{"formula": "orthorhombic Ba3AlAs3", "sg": "#64", "xc": "GGA-PBE", "cell volume per atom [Å³ per atom]": 33.5, "measured": "volume 32.33 Å³/atom (200 K, diffraction)"}
{"formula": "tetragonal ZrTiPd2Sn2", "sg": "#115", "case": "under 4 GPa", "xc": "r²SCAN", "cell volume per atom [Å³ per atom]": 20.0}
{"formula": "tetragonal Cu4BiAs", "sg": "#99", "xc": "GGA-PBEsol", "cell volume per atom [Å³ per atom]": 15.5}
{"formula": "NaSmS2", "sg": "P4/mmm", "case": "-2.4% biaxial strain in the (001) plane", "xc": "GGA-PBE", "cell volume per atom [Å³ per atom]": 22.4}
{"formula": "tetragonal EuSnO2Cl2", "sg": "#99", "xc": "GGA-PBEsol", "cell volume per atom [Å³ per atom]": 17.1}
{"formula": "trigonal InGaAlN3", "sg": "#156", "xc": "PET-MAD-S 1.6+D3(BJ) (machine-learned potential)", "cell volume per atom [Å³ per atom]": 12.3}
{"formula": "orthorhombic KCoMnF6", "sg": "#74", "xc": "PBE+U", "cell volume per atom [Å³ per atom]": 15.9}
{"formula": "ScB3N4", "sg": "Pmm2", "case": "at 1.5 GPa", "xc": "rev-vdW-DF2", "cell volume per atom [Å³ per atom]": 9.1}